1. Hf₃Ru₂Ir (P4/mmm): r2SCAN cell length a 3.268 Å, lattice parameter c 9.572 Å, ρ 15.11 g/cm^3, mean nearest-neighbour (NN) spacing 2.806 Å
2. LaO (Fm3̄m): PBEsol cell length a 5.091 Å, ρ 7.796 g/cm^3, mean nearest-neighbour (NN) spacing 2.546 Å, average nearest-neighbor distance around O (CN = 6) 2.546 Å; vs lab value: a = 5.145 Å (polycrystal, 295 K, synchrotron powder XRD)